[PET-MAD-S 1.6 (machine-learned potential)] Ti2CN (P-3m1): volume = 9.8 Å³/atom
[DFT-PBEsol] rhombohedral InGa4As2Sb3 (R3m, no. 160), +3% biaxial strain in the (0001) plane: volume = 28.6 Å³/atom
[SevenNet-l3i5 (machine-learned potential)] hexagonal Sc2AlP3 (P-6m2, no. 187): volume = 18.2 Å³/atom
[PET-OMat-S (machine-learned potential)] tetragonal NaLiB2O4 (I-4, no. 82), -1.2% uniaxial strain along [110]: volume = 8.1 Å³/atom
[PET-MAD-S 1.6+D3(BJ) (machine-learned potential)] 3R-MoS2 (R3m), -0.5% biaxial strain in the (0001) plane: volume = 17.6 Å³/atom; vs measured: unstrained MoS2 (R3m): volume = 17.68 Å³/atom (diffraction)
[DFT-PBEsol] rhombohedral VMoC2 (R-3m, no. 166): volume = 9.5 Å³/atom
[DFT-PBE] YSc2InN4 (I4/mmm): volume = 12.9 Å³/atom
[DFT (LDA)] Ga4O (P-43m): volume = 16.3 Å³/atom
[DFT-PBE] FeCoPtNi (Pmmm), at 6 GPa: volume = 12.1 Å³/atom
[DFT (r2SCAN)] monoclinic ZrTiV2Co4Si4 (Pm, no. 6), -1% biaxial strain in the (001) plane: volume = 12.6 Å³/atom
[SevenNet-0 (machine-learned potential)] Be4CdS5 (I-4m2): volume = 16.4 Å³/atom
[DFT (r2SCAN)] tetragonal niobium arsenide (I4_1md, no. 109): volume = 17.6 Å³/atom; vs measured: volume = 17.39 Å³/atom (diffraction)
[PBE+D3(BJ)] hexagonal WNbS2Te2 (P-6m2, no. 187): volume = 20.8 Å³/atom
[DFT-PBE] TiPt2NiSi4 (Pm), +1% uniaxial strain along [010]: volume = 14.8 Å³/atom
[PET-OMat-S+D3(BJ) (machine-learned potential)] Ca2NH (P-3m1), -3% uniaxial strain along [0001]: volume = 15.2 Å³/atom; vs measured: unstrained Ca2NH (Fd-3m): volume = 16.28 Å³/atom (293 K, diffraction)
[PBE+D3(BJ)] hexagonal AlTaTe4 (P-6m2, no. 187): volume = 25.8 Å³/atom
[DFT-PBEsol] CuWO3 (Pm-3m): volume = 11.5 Å³/atom
[DFT (LDA)] Heusler MnNi2Ge, at 5 GPa: volume = 11.1 Å³/atom
[PET-OMAD-S (machine-learned potential)] HgZnTe2 (R-3m): volume = 24.8 Å³/atom
[rigid-ion Morse (force field)] cubic strontium stannate: volume = 13.5 Å³/atom; vs measured: SrSnO3 (Pnma): volume = 13.07 Å³/atom (diffraction)
[SevenNet-l3i5 (machine-learned potential)] trigonal CdZnO2 (P3m1, no. 156), -0.5% biaxial strain in the (0001) plane: volume = 14.6 Å³/atom
[PET-OMAD-S (machine-learned potential)] monoclinic silicon carbide (Cc, no. 9): volume = 10.7 Å³/atom; vs measured: SiC (24-layer polytype, R3m): volume = 10.37 Å³/atom (diffraction)
[DFT-PBEsol] hexagonal ZrSiC2 (P6_3mc, no. 186): volume = 13.2 Å³/atom
[PET-OMat-S (machine-learned potential)] tetragonal BaCrSb2 (I4/mmm, no. 139), -1.5% uniaxial strain along [001]: volume = 31.0 Å³/atom